Simulation summary

Crystal & Space group & Case & Functional & Remark & Result & lab value \\
\hline
trigonal WTiSe3Te & #156 & -3% isotropic strain within the (0001) plane & rVV10 & - & strain component in the direction normal to (0001) 2.008 % & - \\
monoclinic ordered LiScSe1.5Te0.5 & #5 & - & LDA & - & volume per atom 26.3 A^3/atom & - \\
cubic YPdAg4 & #216 & lattice parameters set to CaPdAg4 values & BLYP & - & DOS near E_F (about ±0.2 eV) 0.692 states/eV per atom & - \\
cubic PdNiIn2 & #225 & - & SCAN & - & volume per atom 16.2 A^3/atom & - \\
CdMgZn3S2Te3 & Cm & - & r2SCAN & - & mean electronic dielectric constant ε_∞ 6.418; static refractive index n(0) averaged over directions 2.533 & - \\
monoclinic LuTaSe4 & #15 & - & r2SCAN & - & formation energy from the elements -1.23 eV/atom & - \\
orthorhombic CoNi2IrAl4 & #47 & - & PBEsol & - & Debye temperature (elastic) 477.3 K & - \\
monoclinic Ca2RuPtO6 & #12 & - & HSE06 & doubtful & computed E_gap 1.22 eV & - \\
Mg2CdHgS2Se2 & Pmm2 & +3% biaxial strain in the (010) plane & DD-r2SCANH+SOC & - & computed direct band gap 2.442 eV & - \\
tetragonal VTl2F4 & #139 & +0.8% isotropic strain within the (001) plane & PET-OMat-S (machine-learned potential) & - & volume per atom 18.4 A^3/atom & - \\
trigonal Ta4Si2CN & #164 & - & r2SCAN & - & volume per atom 13.6 A^3/atom & - \\
rhombohedral ordered In0.375Ga0.375Al0.25As & #160 & - & HISS+SOC & - & computed direct band gap 0.997 eV & - \\
tetragonal ScTiS & #129 & - & PBEsol & - & K_0 105 GPa & - \\
tetragonal CaCuTeF & #129 & +0.75% isotropic strain within the (001) plane & LAK & - & computed E_gap 2.27 eV & - \\
tetragonal CaAuZn2Sn & #107 & - & r2SCAN & - & ρ_0 × λ (∥ c) 11.21 10⁻¹⁶ Ω m² & - \\
Cu2ZnI2Cl2 & Cmm2 & - & r2SCAN+SOC & - & computed E_gap 1.87 eV & - \\
hexagonal SrIr3Ga2 & #191 & - & MS1 & - & formation energy from the elements -0.45 eV/atom & - \\
rhombohedral Te2P2Se & #166 & lattice parameters set to Te2As2Se values & LDA & - & computed E_gap 0.00 eV & - \\
orthorhombic Sc3Pt2Al & #71 & - & r2SCAN & without LO-TO splitting & ω_max(Γ) 361 cm⁻¹ & - \\
orthorhombic GaAlAsBi & #26 & - & PET-OMAD-S (machine-learned potential) & - & formation energy from the elements -0.10 eV/atom & - \\
trigonal VTaCSe2 & #156 & - & rVV10 & - & minimum optical phonon frequency ω_min at the Γ point (imaginary modes negative) 99.95 cm⁻¹ & - \\
cubic Pd2Si (dipalladium silicide) & #225 & - & r2SCAN+rVV10 & - & formation energy from the elements -0.62 eV/atom & Pd2Si (P-62m): formation enthalpy = -240 kJ/mol (298 K) \\
tetragonal ScRh2Cu & #123 & - & PET-OMat-S (machine-learned potential) & - & formation energy from the elements -0.51 eV/atom & - \\
tetragonal In2AgZn & #99 & - & r2SCAN & - & ρ_0 × λ (∥ c) 11.10 10⁻¹⁶ Ω m² & - \\
MgCdZn2S4 & P-42m & -1% biaxial strain in the (001) plane & PET-OMAD-S (machine-learned potential) & - & volume per atom 21.2 A^3/atom & - \\
rhombohedral KCoS2 & #160 & - & LDA & doubtful: it includes the strain energy of another functional's geometry & formation energy from the elements -0.85 eV/atom & - \\
trigonal ordered GaP0.5As0.25Sb0.25 & #156 & uniaxial strain ∥ [1-100]: -2% & CAM-B3LYP & - & volume per atom 22.7 A^3/atom & - \\
tetragonal ordered LiCl0.5Br0.5 & #115 & at 2 GPa & HSE06 & - & computed direct band gap 6.513 eV & - \\
tetragonal MgCu2GeSe4 & #121 & uniaxial strain ∥ [001]: +3% & GW (G0W0 from HSE06) & - & computed E_gap 1.21 eV & - \\
C49 titanium disilicide & - & - & r2SCAN & - & density 4.066 g/cm³; average nearest-neighbor distance 2.489 Å; unit cell dimension a 3.529 Å; b lattice parameter 13.51 Å; length of lattice vector c 3.564 Å; average Ti-site bond length (10 nearest neighbors) 2.658 Å & density = 3.9 g/cm³ (C49); TiSi2 (Cmcm): a = 3.55, b = 13.49, c = 3.55 Å (film, X-ray diffraction, on the paper's own axes) \\
cubic CoSn2 (cobalt distannide) & #225 & - & WC & - & volume per atom 19.1 A^3/atom & CoSn2 (I4/mcm): volume = 18.42 Å³/atom (diffraction) \\
trigonal Rb2HfF6 (rubidium hexafluorohafnate(IV)) & #164 & - & r2SCAN & - & volume per atom 17.1 A^3/atom & volume = 17.43 Å³/atom (diffraction) \\